Cu7InO4 (C2/m) by LDA -> me* 0.22 m_e
β-MoSi2 (P6222), +2.4% biaxial strain in the (0001) plane by PET-OMAD-S (machine-learned potential) (remark: without LO-TO splitting) -> ω_max(Γ) 408 cm⁻¹ [measured: unstrained MoSi2 (I4/mmm): highest zone-centre phonon = 440 cm⁻¹ (Raman scattering)]
L12 Ni3Pt (Pm-3m) by r2SCAN (remark: without LO-TO splitting) -> ω_max(Γ) 258 cm⁻¹
LiZrPt2 (Fm-3m), at 6 GPa by PBEsol (remark: without LO-TO splitting) -> ω_max(Γ) 399 cm⁻¹
CdAl (R-3m) by PBE (remark: doubtful: the k-mesh, or the interpolation on it, may be too coarse) -> cell length a 2.943 Å, lattice parameter c 16.10 Å, mean NN distance 2.943 Å
ordered AlP0.5As0.5 (R3m), +3.6% biaxial strain in the (0001) plane by WC -> calculated Eg (direct) 1.444 eV
Ge3HfSn2O9 (P4mm), on the lattice of Ge3HfTi2O9 by r2SCAN -> hole conductivity effective mass (directional harmonic mean) 0.877 m_e
MnCdSSe (P3m1), spins alternating (10-11) planes by vdW-DF-C09 (remark: doubtful: it includes the strain energy of another functional's geometry) -> energy relative to the FM-initialized state -146.6 meV per Mn atom
CuK2As (Cmcm), at 3 GPa by optB88-vdW -> calculated Eg (direct) 1.261 eV
Al4SbAs3 (P-43m) by r2SCAN -> hole conductivity effective mass (directional harmonic mean) 0.239 m_e, shear modulus (VRH average) 41.06 GPa, modulus of elasticity (Hill average) 102.9 GPa, elastic modulus C11 107.3 GPa, elastic modulus C12 50.63 GPa
Sn4PbTe5 (I4/mmm) by HSE06 -> calculated Eg (direct) 0.200 eV
4H-carborundum by WC -> mean atomic volume 10.4 Å^3/atom [measured: SiC (24-layer polytype, R3m): volume = 10.37 Å³/atom (diffraction)]
SnPbO2 (Cm) by LDA (remark: doubtful) -> me* 0.26 m_e
Sn2Si7C (P1), +2.4% biaxial strain in the (001) plane by r2SCAN -> longest Si–neighbour distance in the first coordination sphere 2.611 Å, out-of-plane strain ε⊥ for the (001) orientation -0.957 %
Nb2LiO5 (Cmcm), on the lattice of LiV2O5 by LDA -> mean NN distance 1.873 Å, d_avg (Nb site to first-shell neighbours) 1.818 Å
Pd2AuAgLi2O4 (Pmm2), +1% biaxial strain in the (100) plane by PET-OMat-S (machine-learned potential) -> strain energy 0.980 meV per atom, ⟨σ∥⟩ (tension positive) 1.233 GPa